Q: What does r2SCAN give for Tl5HgVO6 in P-31c?
A: The magnetic moment is 0.0 μB per atom.

Task: estimate the LDA result for Fe6Ga2C in P4/mmm.
Answer: magnetic moment 1.1 μB per atom

Task: estimate the SCAN result for AgCoO2 in P4/mmm (remark: not the ground state).
Answer: magnetic moment 0.8 μB per atom

Task: estimate the PBEsol result for FeGeSi in Cmmm (-3% biaxial strain in the (001) plane, other dimensions held).
Answer: magnetic moment 0.3 μB per atom

Q: What does PBEsol give for Fe3Co8Pd in P2/m?
A: The magnetic moment is 1.7 μB per atom.

Task: estimate the optB86b-vdW result for MoVS2Te2 in P-6m2.
Answer: magnetic moment 0.2 μB per atom

Task: estimate the HSEsol result for EuTiO3 in I4/mcm.
Answer: magnetic moment 1.4 μB per atom
When EuTiO3 (I4/mcm) is measured, the saturation moment per atom is 1.386 μB (powder, in a saturating field, 1.3 K, saturation magnetisation above 1.4 T).

Q: What does LDA give for PdCo5 in P-6m2?
A: The magnetic moment is 1.4 μB per atom.

Task: estimate the PBEsol result for FeCo2NiB4 in Amm2 (+2.4% uniaxial strain along [001]).
Answer: magnetic moment 0.0 μB per atom

Q: What does LDA give for SbVS4 in P-6m2 (spins alternating (10-10) planes)?
A: The magnetic moment is 0.0 μB per atom.

Task: estimate the AM05 result for VNbO4 in Cmmm.
Answer: magnetic moment 0.3 μB per atom

Q: What does PBEsol give for IrV2RuO6 in R3?
A: The magnetic moment is 0.3 μB per atom.

Q: What does PW91 give for Ti3Co3Ge2Si in P-62m?
A: The magnetic moment is 0.0 μB per atom.

Task: estimate the LDA result for FeCo3S8 in R-3 (+2% biaxial strain in the (0001) plane, other dimensions held).
Answer: magnetic moment 0.2 μB per atom

Q: What does PW91 give for NbV2MoS6 in R3?
A: The magnetic moment is 0.1 μB per atom.

Task: estimate the PBE result for MnZnOTe in P3m1.
Answer: magnetic moment 1.3 μB per atom